Simulation summary

Nb2CN in P3m1, +3.6% uniaxial strain along [1-100] / PBEsol / mean atomic volume 13.4 A^3/atom
La₂O₆SnSr in P2₁/c, monoclinic, at 1.5 GPa / SevenNet-0 (machine-learned potential) / mean atomic volume 15.8 A^3/atom
C₂HfW in Fd-3m, cubic / PBE (remark: doubtful) / energy relative to the R-3m ordering 10.29 meV atom⁻¹
B2 CuGd / PBE / density 8.461 g/cm³ / mean NN distance 3.042 Å / lattice constant a 3.512 Å / ⟨d⟩ from the Gd site to its 8 NNs 3.042 Å; vs experimental value: a = 3.502 Å (diffraction)
beta-Ga2Se3 in Cc / PET-MAD-S 1.6 (machine-learned potential) / mean atomic volume 25.4 A^3/atom; vs experimental value: volume 24.56 Å³/atom (diffraction)
CaCu₂O₂ in I4₁/amd, tetragonal / r2SCAN / computed minimum direct energy gap 1.725 eV
BiCsLi₆O₆ in R-3m, rhombohedral / PBE / density 4.922 g/cm³ / mean NN distance 2.093 Å / lattice constant a 8.644 Å / lattice parameter c 7.500 Å / ⟨d⟩ from the Cs site to its 24 NNs 3.136 Å
GaSeTeTl in P-3m1, trigonal / PBE+D3(BJ) / density of states within about 0.2 eV of the Fermi energy 0.117 states/eV per atom
cadmium chloride in R-3m, rhombohedral, sheared by +4.5% between the [1-100] and [0001] axes / HSE06@PBE / computed minimum direct energy gap 4.962 eV; vs experimental value: unstrained CdCl2 (R-3m): band gap 6.4 eV (single crystal, near-normal-incidence reflectance)
HfWO4 in Cmmm, -1% biaxial strain in the (001) plane / PBE / mean atomic volume 12.1 A^3/atom
ordered Ga₀.₇₅Al₀.₂₅N in Pm, monoclinic / PBE / electron band mass 0.21 m_0
CsHgI₆PdRb in P4/nmm, tetragonal / PBE / electron band mass 0.51 m_0
CoCr₂Ga in Fm-3m, cubic / r2SCAN / density of states within about 0.2 eV of the Fermi energy 1.083 states/eV per atom / mean Fermi velocity ⟨vF⟩ 2.356 10⁵ m/s / spin polarization P close to the Fermi level 60.38 % / largest atomic spin magnetic moment 2.821 μ_B
Al₅CoW₂ in P4/mmm, tetragonal / MACE-MPA-0 (machine-learned potential) / E_f -0.10 eV/atom
AlCu in Pm-3m, cubic / r2SCAN / density 5.824 g/cm³ / mean NN distance 2.559 Å / lattice constant a 2.955 Å / shortest Cu–X distance (X any atom) 2.559 Å; vs experimental value: AlCu (body-centered orthorhombic): density 5.13 g/cm³
Li₂NbO₆Ta in R-3, rhombohedral, biaxially strained by -1.5% in the (0001) plane / optB88-vdW / computed band-gap energy 2.83 eV
B2 CoFe / PBE / c12 155.6 GPa / c44 130.0 GPa / largest atomic spin magnetic moment 2.781 μ_B / isotropic Poisson ratio (VRH) 0.294 / polycrystalline longitudinal elastic wave velocity vl 6.140 km s⁻¹ / speed of sound (shear waves, polycrystal) 3.314 km s⁻¹; vs experimental value: ordered moment 2.9 μB (for Fe)
Y3Sc2In3N8 in Cm, +3% biaxial strain in the (010) plane / r2SCAN / lattice constant a 22.64 Å / cell parameter along the b axis 3.301 Å / lattice parameter c 5.909 Å / density 6.146 g/cm³ / mean NN distance 2.348 Å / minimum first-shell coordination distance d_min of In 2.327 Å
rock-salt sodium bromide, biaxially strained by +3% in the (001) plane / PW91 / computed minimum direct energy gap 3.970 eV; vs experimental value: unstrained NaBr (Fm-3m): band gap 7.7 eV (single crystal)
CdMg₂S₄Zn in Pm, monoclinic, biaxially strained by +0.75% in the (010) plane / PBEsol / mean atomic volume 22.4 A^3/atom
GePb₃Se₄ in P4/mmm, tetragonal / SCAN (remark: doubtful: it includes the strain energy of another functional's geometry) / E_f -0.43 eV/atom
NbNiPt in Imm2, orthorhombic, with the lattice vectors of VPtNi / r2SCAN / density of states within about 0.2 eV of the Fermi energy 0.571 states/eV per atom / mean Fermi velocity ⟨vF⟩ 5.403 10⁵ m/s
Co₆NbTi in P4/mmm, tetragonal, biaxially strained by +1.5% in the (001) plane / r2SCAN / computed band-gap energy 0.00 eV
ordered In₀.₇₅Ga₀.₂₅N in P3m1, trigonal, biaxially strained by +1.2% in the (10-10) plane / PBE / mean atomic volume 15.2 A^3/atom